First-principles data

| formula | space group | case | functional | result | experiment |
|---|---|---|---|---|---|
| CoFe | Cmmm | at 6 GPa | MACE-MPA-0 (machine-learned potential) | average volume per atom 11.3 Å3/atom | CoFe (Pm-3m) at ambient pressure: volume = 11.66 Å³/atom (diffraction) |
| In | R-3m | - | PET-OMat-S (machine-learned potential) | average volume per atom 28.1 Å3/atom | In (I4/mmm): volume = 26.02 Å³/atom (diffraction) |
| B2 NiAl | - | - | PET-OMat-S (machine-learned potential) | G_Hill 73.47 GPa; Hill-averaged Young's modulus 190.8 GPa; c11 204.5 GPa; c12 134.2 GPa; c44 119.8 GPa; Hill-averaged Poisson ratio 0.298 | shear modulus = 71.5 GPa (polycrystal, 295 K), Young's modulus = 184 GPa (single crystal, aggregate average of measured single-crystal constants), C11 = 212 GPa, C12 = 137 GPa, C44 = 113 GPa (β2 (CsCl type), single crystal, 298 K), Poisson's ratio = 0.31 (CsCl type (B2)) |
| orthorhombic Ta₄Cr₃Pt₅ | No. 38 | - | DFT (PBE) | ΔHf -0.31 eV/atom | - |
| monoclinic ordered CaBr₁.₅Cl₀.₅ | No. 6 | -1.2% strain applied along the [001] axis | r2SCAN meta-GGA | electron effective mass 0.78 m_e | - |
| rhombohedral ordered Sn₀.₂₅Si₀.₇₅ | No. 160 | +1.5% strain applied along the [0001] axis | DFT (PBEsol) | average volume per atom 23.5 Å3/atom | - |
| AgTiAl2 | P-6m2 | on the lattice of AgCuAl2 | DFT (PBE) | mean nearest-neighbour distance 2.689 Å; ⟨dNN⟩ (Ti site, 12-fold coordination) 2.806 Å | - |
| cubic NbN | No. 225 | - | RPBE | average volume per atom 10.9 Å3/atom | volume = 10.47 Å³/atom (diffraction) |